Calculated properties

Cu<sub>3</sub>TaTe<sub>3</sub>Se in R3m, #160, (10-10) plane strained biaxially by -2.4% by DFT-PBEsol (remark: doubtful) → shortest distance from Cu to its first shell of neighbours 2.409 Å, strain normal to the (10-10) plane 1.518 %
Hf2Ti2AlN3 in P63/mmc, -2% biaxial strain in the (0001) plane by DFT-PBE → density of states within about 0.4 eV of the Fermi level 0.265 states/eV per atom, energy relative to the unstrained cell 12.69 meV/atom, mean in-plane stress, positive in tension -8.279 GPa
PbHgSeTe in R3m, #160 by DFT-PBEsol → energy of formation -0.23 eV/atom
AuCu I by DFT-PBEsol (remark: doubtful) → lattice constant a 2.824 Å; vs experiment: a = 2.8, c = 3.67 Å (X-ray diffraction)
Ba<sub>2</sub>BiVO<sub>6</sub> in Pm, #6 by DFT-PBE → density of states at the Fermi level 0.225 states/eV per atom, spin polarisation near the Fermi level 74.86 %, largest spin moment on one atom 0.460 μB
O3-NaScO<sub>2</sub> in R-3m, #166, (0001) plane strained biaxially by +4.5% by rSCAN → energy relative to the unstrained cell 45.52 meV/atom, mean in-plane stress, positive in tension 13.19 GPa
H<sub>12</sub>CrP<sub>4</sub>Cl<sub>2</sub>I in C2/m, #12 by PET-OMat-S (machine-learned potential) → volume 19.9 Å³/atom
SiO2 in Fd-3m by rigid-ion Morse (force field) → volume 17.0 Å³/atom; vs experiment: volume 15.04 Å³/atom (diffraction)
MgZnSe2 in P3m1 by SevenNet-l3i5 (machine-learned potential) → volume 25.4 Å³/atom
FeVN2Br2 in P-6m2 by rev-vdW-DF2 → energy of formation -0.29 eV/atom
La<sub>2</sub>Sc<sub>2</sub>InGa<sub>2</sub>N<sub>7</sub> in Imm2, #44, same cell size and shape as Y<sub>2</sub>Sc<sub>2</sub>InGa<sub>2</sub>N<sub>7</sub> by DFT-r2SCAN (remark: doubtful) → hole mass (harmonic mean over directions) 0.575 m_e
cubic SbK3 in Fm-3m by SevenNet-l3i5 (machine-learned potential) → volume 39.5 Å³/atom; vs experiment: volume 38.29 Å³/atom (diffraction)